{"formula": "ordered Sn₀.₅Si₀.₁₂₅Ge₀.₃₇₅", "sg": "Cm", "case": "+0.5% [001] uniaxial strain", "xc": "r2SCANh", "calculated direct band gap [eV]": 0.204}
{"formula": "ordered HgIn₀.₅Al₀.₅I₂", "sg": "P1", "case": "biaxially strained by +2.25% in the (001) plane, cell otherwise fixed", "xc": "DFT-HSE06", "calculated direct band gap [eV]": 3.008}
{"formula": "cotunnite HfO₂", "case": "-3% [010] uniaxial strain", "xc": "DFT-HSE06", "calculated direct band gap [eV]": 4.598, "lab value": "unstrained HfO2 (phase not stated): smallest direct gap 5.9 eV"}
{"formula": "MgHfO₃", "sg": "R3c", "xc": "WC", "calculated direct band gap [eV]": 5.129}
{"formula": "BaSrAgBi", "sg": "F-43m", "case": "using the BaCaAgBi cell parameters", "xc": "DFT-HSE06", "calculated direct band gap [eV]": 0.781}
{"formula": "ordered Mg₀.₇₅Zn₀.₂₅O", "sg": "P4/nmm", "case": "-1.5% (001) biaxial strain", "xc": "DFT-r2SCAN", "calculated direct band gap [eV]": 4.423}
{"formula": "Na₅PS", "sg": "P4/mmm", "xc": "evGW@r2SCAN", "calculated direct band gap [eV]": 2.346}
{"formula": "CsPdCl₃", "sg": "C2/m", "case": "using the CsPdBr₃ cell parameters", "xc": "DFT-PBEsol", "calculated direct band gap [eV]": 1.558}
{"formula": "Ba₂SiS₄", "sg": "Ama2", "case": "using the Sr₂SiS₄ cell parameters", "xc": "DFT-HSE06", "calculated direct band gap [eV]": 4.128}
{"formula": "Fr₂AgAsCl₆", "sg": "Fm-3m", "case": "biaxially strained by +2.4% in the (001) plane, cell otherwise fixed", "xc": "DD-RSH-CAM", "calculated direct band gap [eV]": 4.010}
{"formula": "ZrSe2Cl2", "sg": "P-1", "xc": "optB88-vdW", "calculated direct band gap [eV]": 1.316}
{"formula": "In7N3Sb4", "sg": "R3", "case": "at 2 GPa", "xc": "HISS+SOC", "remark": "doubtful", "calculated direct band gap [eV]": 0.373}
{"formula": "ordered Cs₀.₅Rb₁.₅Te", "sg": "P-4m2", "xc": "HSE03", "calculated direct band gap [eV]": 2.419}
{"formula": "β-SiC", "case": "-0.5% (111) biaxial strain", "xc": "DFT-r2SCAN", "calculated direct band gap [eV]": 5.036, "lab value": "unstrained SiC (3C, F-43m): smallest direct gap 6.0 eV (298 K)"}
{"formula": "rock salt GaN", "sg": "Fm-3m", "case": "+1.5% (110) biaxial strain", "xc": "DFT (LDA)", "remark": "doubtful: the gap is so narrow that the bands may be crossed or inverted", "calculated direct band gap [eV]": 2.580, "lab value": "unstrained GaN (hexagonal, P63mc): band gap 3.4 eV"}
{"formula": "Cu₂HgZrSe₂Te₂", "sg": "Fmm2", "case": "biaxially strained by +2% in the (100) plane, cell otherwise fixed", "xc": "DFT-r2SCAN", "calculated direct band gap [eV]": 0.479}
{"formula": "ordered In₀.₅Al₀.₅P", "sg": "P-4m2", "case": "at a pressure of 2 GPa", "xc": "DFT-HSE06", "calculated direct band gap [eV]": 2.099, "lab value": "In0.5Al0.5P (alloy, F-43m): smallest direct gap 2.61 eV (film, 6e+17 carriers per cm³, p-type cladding layer in laser structure, photoreflectance)"}
{"formula": "KLaSeTe", "sg": "R3m", "xc": "DFT-HSE06", "calculated direct band gap [eV]": 2.983, "hole effective mass (harmonic mean over directions) [m_e]": 0.548}
{"formula": "BeZnGe2P2As2", "sg": "P1", "xc": "DFT-r2SCAN", "calculated direct band gap [eV]": 1.477}
{"formula": "MgZn₅S₃Se₃", "sg": "P3m1", "case": "+1.2% (0001) biaxial strain", "xc": "DFT-HSE06", "calculated direct band gap [eV]": 2.781}
{"formula": "NaCaP", "sg": "F-43m", "xc": "SCAN", "calculated direct band gap [eV]": 2.342}
{"formula": "ordered Mg₀.₂₅Zn₀.₇₅O", "sg": "R-3m", "case": "at a pressure of 4 GPa", "xc": "DFT-r2SCAN", "calculated direct band gap [eV]": 2.389, "lab value": "Mg0.25Zn0.75O (alloy, P63mc): band gap 3.83 eV (film, optical absorption)"}
{"formula": "delafossite YCuO₂", "sg": "R-3m", "case": "+1.6% (0001) biaxial strain", "xc": "DFT-PBEsol", "calculated direct band gap [eV]": 2.621}
{"formula": "Ca₃VO₄", "sg": "P2/c", "xc": "DFT-PBEsol", "calculated direct band gap [eV]": 1.186}
{"formula": "Al4GaP4As", "sg": "Imm2", "xc": "DFT-HSE06", "calculated direct band gap [eV]": 2.312}
{"formula": "MgCu₂S₂", "sg": "R-3m", "case": "using the MgCu₂Se₂ cell parameters", "xc": "HSE12s", "calculated direct band gap [eV]": 1.614}
{"formula": "Ca₂GeS₃", "sg": "P-3m1", "case": "using the Ca₂SnS₃ cell parameters", "xc": "B3PW91", "calculated direct band gap [eV]": 3.049}
{"formula": "Cu2TiS3", "sg": "C2/m", "case": "on the lattice of Cu2HfS3", "xc": "DFT-HSE06", "calculated direct band gap [eV]": 1.514}
{"formula": "Cs₅AuO₂Se", "sg": "P4/mmm", "case": "using the Cs₅AuO₂Te cell parameters", "xc": "DD-r2SCANH", "calculated direct band gap [eV]": 3.531}
{"formula": "CsLiSe", "sg": "P42/mmc", "xc": "DFT-HSE06", "calculated direct band gap [eV]": 2.172, "hole effective mass (harmonic mean over directions) [m_e]": 1.669}
{"formula": "ordered Cd₀.₂Zn₀.₈Se₀.₄Te₀.₆", "sg": "R3m", "case": "+1% [1-100] uniaxial strain", "xc": "HISS+SOC", "calculated direct band gap [eV]": 1.159, "E_strain [meV atom⁻¹]": 0.560, "longitudinal stress in uniaxial tension (+) or compression (−) [GPa]": 0.660}
{"formula": "tetragonal YNbO₄", "xc": "r2SCANh", "calculated direct band gap [eV]": 5.493, "lab value": "YNbO4 (C2/c): band gap 4.1 eV"}